Computed values

A15 AlV3 by RPA@PBEsol (remark: doubtful: it includes the strain energy of another functional's geometry) -> ΔHf -0.14 eV/atom
BeCd2SeTe3Zn (Amm2, #38) by PBEsol+U -> orientationally averaged effective hole mass (harmonic average) 0.207 m_0, Voigt–Reuss–Hill shear modulus 21.01 GPa, Young's modulus E in the Hill approximation 55.36 GPa, frequency of the highest optical mode at Γ in the computed cell 453.9 cm-1, Hill-averaged Poisson ratio 0.317, speed of sound (longitudinal, polycrystalline) 3.707 km s⁻¹
CuGa2Mo2Ni2Ru (C222, #21) by PBEsol+DMFT -> largest lasting magnetic moment of any d shell in the paramagnetic regime 0.242 μB, largest instantaneous d-electron local moment 1.782 μB, mass enhancement m*/m 1.255
CrB-type ScSi (Cmcm) by DFT (r2SCAN) -> D_calc 3.354 g/cm^3, mean nearest-neighbor separation 2.600 Å, a 3.995 Å, cell length b 9.892 Å, lattice parameter c 3.661 Å, mean bond length between the Sc site and its 7 nearest neighbours 2.822 Å [observed: density 3.363 g/cm³ (X-ray), a = 3.988, b = 9.882, c = 3.659 Å (powder, experimental cell quoted from ICSD 42946, on the paper's own axes)]
Ag2I4Te (I4/m, #87) by r2SCAN+D3(BJ)-ATM (remark: without LO-TO splitting) -> top zone-centre optical mode 138 cm-1
Ti4C2GeSn (P-6m2) by DFT (r2SCAN) -> a 3.128 Å, lattice parameter c 13.29 Å, D_calc 5.996 g/cm^3, mean nearest-neighbor separation 2.307 Å
L10 IrTa by rev-vdW-DF2 -> ΔHf -0.61 eV/atom
Sc2Sn2O7 (scandium tin oxide) (C2/m, #12) by AM05 (remark: doubtful: it includes the strain energy of another functional's geometry) -> ΔHf -2.36 eV/atom
ScNb2Mn3 (P4/mmm) by hybrid DFT (HSE06) -> calculated Eg 0.00 eV
intermetallic MgLaSn (I4/mmm, #139) by hybrid DFT (HSE06) (remark: doubtful: it includes the strain energy of another functional's geometry) -> ΔHf -0.73 eV/atom
Ba2GeO6Zr (P4/mmm, #123), using the Ba2ZrSnO6 cell parameters by evGW@r2SCAN -> calculated lowest direct bandgap 3.517 eV
intermetallic ScTiAg (P4/nmm, #129) by DFT (PBEsol) -> electron-phonon resistivity at 300 K 42.4 uOhm cm
Zn2ZrO4 (zinc zirconium oxide) (C2/m, #12) by DFT (r2SCAN) -> ΔHf -2.50 eV/atom
ordered Mg0.6Cd0.4Se (I-4m2, #119), using the Mg3Hg2Se5 cell parameters by PET-MAD-S 1.6 (machine-learned potential) (remark: without LO-TO splitting) -> top zone-centre optical mode 318 cm-1
NaGaSe2 (sodium gallium selenide) (I4/mcm, #140) by DFT (r2SCAN) -> effective mass of electrons 0.36 m_0
Li2HgTe2 (lithium mercury telluride) (I4/mmm, #139) by rMGGAC -> effective mass of electrons 0.27 m_0
MgTiAuAg (F-43m) by r2SCAN+SOC -> volume 17.1 Å^3/atom
intermetallic ZnAg (P4/nmm, #129) by DFT (PBEsol) -> volume 15.2 Å^3/atom [observed: ZnAg (Pm-3m): volume 15.72 Å³/atom (diffraction)]
NbHf3C4 (niobium hafnium carbide) (Pmmm, #47) by rev-vdW-DF2 -> DOS within ~0.2 eV of EF 0.223 states/eV per atom
AlSb (F-43m), -2% uniaxial strain along [111] by PET-OMat-S (machine-learned potential) -> volume 29.9 Å^3/atom [observed: unstrained AlSb (F-43m): volume 28.86 Å³/atom (diffraction)]
scheelite-type barium tungsten oxide by PET-OMAD-S (machine-learned potential) -> Voigt–Reuss–Hill shear modulus 24.51 GPa, Young's modulus E in the Hill approximation 64.74 GPa, elastic modulus C11 93.76 GPa, elastic modulus C12 56.45 GPa, elastic modulus C13 41.36 GPa, elastic modulus C33 80.93 GPa
GaAlB2N4 (Amm2), -0.75% biaxial strain in the (001) plane by DFT (r2SCAN) (remark: without LO-TO splitting) -> top zone-centre optical mode 962 cm-1
intermetallic MnGa (Cmcm, #63) by PBEsol+DMFT -> largest lasting magnetic moment of any d shell in the paramagnetic regime 3.142 μB, largest instantaneous d-electron local moment 3.385 μB
RbIrS2 (rubidium iridium sulfide) (R3m, #160) by DFT (PBEsol) -> volume 20.7 Å^3/atom